Simulation summary

Formula; Space group; Functional; Enthalpy of formation [eV per atom]; observed
B2CLu; #55; r2SCAN meta-GGA; -0.62; -
BaO6Pt2; #162; r2SCAN meta-GGA; -1.15; -
Ag(AsF6)2; P-1; r²SCAN+rVV10; -2.11; -
Hg4TeSe3; Pmn21; r²SCAN+rVV10; -0.20; -
CHf2N; #166; r2SCAN meta-GGA; -1.56; -
Mn3TeO8; P1; r²SCAN+U; -1.68; -
F6PdRu; #148; r2SCAN meta-GGA; -1.79; -
GaAsO4; I41md; r2SCAN meta-GGA; -1.60; GaAsO4 (P3121): formation enthalpy -240.6 kcal/mol (298 K)
As2BaCu2; #139; r2SCAN meta-GGA; -0.61; -
Ag2ZnAlF7; Imma; r2SCAN meta-GGA; -2.56; -
AsInS3; #36; r²SCAN+rVV10; -0.43; -
O7Ti2Y2; #12; r2SCAN meta-GGA; -3.61; O7Ti2Y2 (Fd-3m): formation enthalpy -3870 kJ/mol (powder, 298.15 K, oxide melt solution calorimetry)
CaAl12Si4O27; P-3; r2SCAN meta-GGA; -3.23; -
monoclinic AlF6Na3; -; r2SCAN meta-GGA; -3.40; formation enthalpy -3318 kJ/mol, or -3.4389 eV/atom (cryolite, 298 K)
zinc-blende MgSe; F-43m; r²SCAN+rVV10; -1.45; MgSe (NaCl type (B1), Fm-3m): formation enthalpy -272 kJ/mol (298 K)
CdGeS4Sr; #40; r²SCAN+rVV10; -1.18; -
BaYAgTe2Se; Cmcm; r²SCAN+rVV10; -1.61; -
Al2As2Ga2O9; #55; r2SCAN meta-GGA; -2.23; -
CCsFO3Pb; #187; r2SCAN meta-GGA; -1.93; -
Mo2Ni3O11Te; #12; r²SCAN+U; -1.60; -
In2SSe; #156; r²SCAN+rVV10; -0.52; -
Ge2Sb2Se5; #164; r²SCAN+rVV10; -0.20; -
CuPrSe2; #14; r2SCAN meta-GGA; -1.45; -
cubic perovskite RbMgF3; Pm-3m; r2SCAN meta-GGA; -3.54; -